First-principles data

Compound, Space group, System, experiment, Theory, Remark, Result
CdCl2, No. 137, -, "CdCl2 (hexagonal, R-3m): density 4.05 g/cm³", PBE+D3(BJ), -, "mass density 4.036 g cm⁻³; average nearest-neighbour interatomic distance 2.518 Å; lattice parameter a 4.414 Å; unit-cell edge length c 7.740 Å; ⟨dNN⟩ (Cd site, 4-fold coordination) 2.518 Å"
ZrTaCSi, No. 160, -, -, revPBE, -, computed band-gap energy 0.00 eV
PbTiO3, No. 160, -, PbTiO3 (P4mm): volume 12.63 Å³/atom (diffraction), MACE-MPA-0 (machine-learned potential), -, volume 13.0 Å3/atom
SrFBr, No. 194, -, -, PBEsol, -, lowest ω_opt(Γ) (< 0 if imaginary) 67.02 cm⁻¹
GeS, -, sheet, -, LAK, doubtful: it relaxed to a cell whose proportions differ from the given one's by over 8%, ionization potential 5.37 eV
GeSi4, R3m, -, "Si0.8Ge0.2 (alloy, amorphous): optical gap 1.62 eV (film, hydrogenated (a-Si1-xGex:H), glow discharge)", PBEsol, -, computed band-gap energy 0.41 eV
Hf2ZrSiO8, I-4m2, -, -, PBEsol, -, hole eff. mass (directional harmonic avg.) 2.743 m_e
In2AuSb3, P-3m1, -, -, PET-OMat-S (machine-learned potential), -, E_form -0.02 eV atom⁻¹
Zr2TiMoSe8, No. 10, -, -, PBE+D3(BJ), "doubtful: the average over energy may be far from the value at the Fermi level itself, and can even change the other way", density of states within about 0.4 eV of the Fermi energy 0.462 states/eV per atom
InGaSe3, No. 194, -, -, PBEsol, -, E_form -0.37 eV atom⁻¹
marcasite-type FeSe2, Pnnm, -, band gap 0.9 eV, LDA, -, computed band-gap energy 0.28 eV
K4ZnBiAs, R3m, +0.5% biaxial strain in the (10-10) plane, -, HSE06@PBE, -, computed band-gap energy 0.95 eV